| compound | symmetry | functional | volume [Å³ per atom] | measured |
|---|---|---|---|---|
| NdYbSe3 | Cmcm, #63 | r²SCAN+rVV10 | 26.1 | volume = 25.74 Å³/atom (diffraction) |
| HfCoNiGa | F-43m | r2SCAN meta-GGA | 13.8 | - |
| Tl3In3SnBr8 | R-3m, #166 | r²SCAN+rVV10 | 37.6 | - |
| GdFeSb3 | Pbcm | r2SCAN meta-GGA | 24.1 | volume = 23.07 Å³/atom (298 K, diffraction) |